DFT results

Compound & Space group & Case & Method & Result & experiment \\
\hline
rhombohedral Al$_7$P$_6$As & #160 & - & GGA-PBEsol & calculated direct band gap 2.155 eV & - \\
Mg2AgInSe4 & Cm & - & GGA-PBEsol & E$_f$ -0.77 eV per atom & - \\
In2O3 & Pbcn & +1.5% uniaxial strain along [010], other dimensions held & evGW0@PBEsol & calculated band gap 1.75 eV & unstrained In2O3 (Ia-3): band gap 2.93 eV (single crystal, photoelectron spectroscopy) \\
tetragonal LaMo$_2$Si$_2$C & #123 & +0.8% uniaxial strain along [110] & r²SCAN & strain averaged over the two transverse directions -0.224 % & - \\